{"formula": "Ge2Si3O10", "sg": "C2, #5", "case": "(001) biaxial strain, ε = +1%", "xc": "MACE-MPA-0 (machine-learned potential)", "energy difference ΔE with respect to the unstrained lattice [meV/atom]": 1.106, "average in-plane stress (tensile positive) [GPa]": 0.807}
{"formula": "Ca2SbPO6", "sg": "Fm-3m, #225", "case": "at 8 GPa", "xc": "PBE", "remark": "without LO-TO splitting", "ω_max(Γ) [cm-1]": 820}
{"formula": "Y3Sn6N11", "sg": "P4bm, #100", "xc": "PBEsol", "calculated energy band gap [eV]": 0.87}
{"formula": "V6Cu2CO", "sg": "P4/mmm, #123", "xc": "PBE", "mean density of states in a window of roughly ±0.2 eV centred on EF [states/eV per atom]": 1.061}
{"formula": "RuFeTe4", "sg": "P2/m, #10", "case": "uniaxially strained by +1% along [010]", "xc": "LDA", "lowest zone-centre optic mode frequency (negative when imaginary) [cm-1]": 109.2}
{"formula": "nickel monoxide", "sg": "R-3m, #166", "case": "[11-20], [1-100] shear strain component = +3.6%", "xc": "PBE", "mean distance to the closest neighbouring atom [Å]": 2.074, "shortest bond length from Ni to its first coordination sphere [Å]": 2.074, "distance from Ni to its farthest first-shell neighbor [Å]": 2.118}
{"formula": "Zr4CrC2N3", "sg": "I4/mmm, #139", "case": "fixed Zr4TiC2N3 cell", "xc": "r2SCAN", "remark": "doubtful: two programs disagree under PBEsol", "magnetic moment per atom [Bohr magnetons per atom]": 0.28}
{"formula": "Co4GePt", "sg": "P-6m2, #187", "case": "fixed Co4GeSi cell", "xc": "PBE", "magnetic moment per atom [Bohr magnetons per atom]": 0.81}
{"formula": "MoW2GeSi5", "sg": "Cm, #8", "xc": "PBEsol", "a [Å]": 8.513, "unit cell dimension b [Å]": 3.217, "unit-cell edge length c [Å]": 9.659, "ρ_calc [g/cm^3]": 9.180, "mean distance to the closest neighbouring atom [Å]": 2.598, "angle between the a and c axes of the conventional cell [°]": 112.2}
{"formula": "HfPtS4", "sg": "P2/m, #10", "case": "-4.5% [001] uniaxial strain, lateral dimensions fixed", "xc": "MACE-MPA-0+D3(BJ) (machine-learned potential)", "energy difference ΔE with respect to the unstrained lattice [meV/atom]": 14.14, "stress along the uniaxial loading direction (positive for tension) [GPa]": -5.235}
{"formula": "LiInF4", "sg": "R-3m, #166", "xc": "PBE+D3(BJ)", "calculated Eg^dir [eV]": 3.878}
{"formula": "Nd4FeIn", "sg": "F-43m, #216", "xc": "PBE", "atomic volume [Å³/atom]": 27.9}
{"formula": "WMo3N4", "sg": "P-3m1, #164", "case": "+2% [1-100] uniaxial strain, lateral dimensions fixed", "xc": "PET-MAD-S 1.6 (machine-learned potential)", "energy difference ΔE with respect to the unstrained lattice [meV/atom]": 5.383, "stress along the uniaxial loading direction (positive for tension) [GPa]": 8.624}
{"formula": "ZnSnBi2", "sg": "R3m", "case": "+3% shear strain between [11-20] and [0001]", "xc": "PBEsol", "mean distance to the closest neighbouring atom [Å]": 2.772, "shortest bond length from Zn to its first coordination sphere [Å]": 2.675, "distance from Zn to its farthest first-shell neighbor [Å]": 2.832}
{"formula": "KBiTi2O6", "sg": "Pmm2, #25", "xc": "PBEsol", "remark": "doubtful", "direction-averaged hole mass mh (harmonic mean) [mₑ]": 1.531}
{"formula": "CuSnO2", "case": "free-standing 2D crystal", "xc": "r2SCAN+D3(BJ)", "mean density of states in a window of roughly ±0.2 eV centred on EF [states/eV per atom]": 0.213}
{"formula": "InC", "sg": "P63/mmc", "xc": "r2SCAN", "mean density of states in a window of roughly ±0.2 eV centred on EF [states/eV per atom]": 0.470, "Fermi velocity averaged over the Fermi surface [10⁵ m/s]": 6.424}
{"formula": "SnCdF4", "sg": "R-3m, #166", "xc": "PBEsol", "B0 [GPa]": 95}
{"formula": "MnFe2Ni5", "sg": "C222, #21", "case": "(001) biaxial strain, ε = +1%", "xc": "PBEsol", "calculated energy band gap [eV]": 0.00}
{"formula": "1T-hafnium(IV) selenide", "xc": "r2SCAN", "direction-averaged hole mass mh (harmonic mean) [mₑ]": 0.325}
{"formula": "Ti3V2CN4", "sg": "R3m", "case": "at 3 GPa", "xc": "SevenNet-l3i5 (machine-learned potential)", "atomic volume [Å³/atom]": 9.2}
{"formula": "HfTaCSi", "sg": "R3m", "xc": "PBEsol", "atomic volume [Å³/atom]": 14.4}
{"formula": "Al2PAs", "sg": "R3m, #160", "case": "uniaxially strained by +3% along [0001]", "xc": "r2SCAN+D4", "direction-averaged hole mass mh (harmonic mean) [mₑ]": 0.306, "energy difference ΔE with respect to the unstrained lattice [meV/atom]": 9.016, "stress along the uniaxial loading direction (positive for tension) [GPa]": 4.503}
{"formula": "2H-tungsten(IV) selenide", "case": "uniaxially strained by +2% along [11-20]", "xc": "PBE+D3(BJ)", "calculated Eg^dir [eV]": 1.469, "expt.": "unstrained WSe2 (2H, P63/mmc): smallest direct gap 1.78 eV (single crystal, 117 K, A exciton series limit, n = 2 to 5, thickness above 200 nm, exciton absorption series)"}
{"formula": "LaTaN2O", "sg": "Fmmm, #69", "case": "uniaxially strained by -2% along [010]", "xc": "r2SCAN", "calculated Eg^dir [eV]": 1.159, "expt.": "unstrained LaTaN2O (alloy, Imma): band gap 2.0 eV (optical measurement)"}
{"formula": "Ge3Si3N8", "sg": "P-6, #174", "case": "uniaxially strained by -0.5% along [0001]", "xc": "PBEsol", "mean transverse strain ε_trans [%]": 0.099}
{"formula": "rock-salt lutetium monosulfide", "sg": "Fm-3m, #225", "xc": "PW91", "ΔHf [eV per atom]": -1.94, "expt.": "formation enthalpy -416.6 kJ/mol (powder, 298 K, Knudsen effusion mass spectrometry with Gibbs-Duhem integration)"}
{"formula": "AuScPb2", "sg": "Fm-3m, #225", "xc": "LDA", "lowest zone-centre optic mode frequency (negative when imaginary) [cm-1]": 52.96}
{"formula": "SnPbO3", "sg": "Amm2, #38", "case": "(001) biaxial strain, ε = -3.6%", "xc": "PBEsol", "atomic volume [Å³/atom]": 13.2, "expt.": "unstrained SnPbO3 (Fd-3m): volume 15.39 Å³/atom (diffraction)"}
{"formula": "Ag2TaNbO6", "sg": "R3", "case": "+1.5% biaxial strain in the (0001) plane", "xc": "PET-MAD-S 1.6 (machine-learned potential)", "atomic volume [Å³/atom]": 12.3}
{"formula": "silicon monophosphide", "case": "free-standing 2D crystal, fixed GeP cell", "xc": "PBEsol", "E_vac − E_CBM [eV]": 4.21}
{"formula": "trirutile zinc tantalate", "xc": "PBEsol", "direction-averaged hole mass mh (harmonic mean) [mₑ]": 1.878}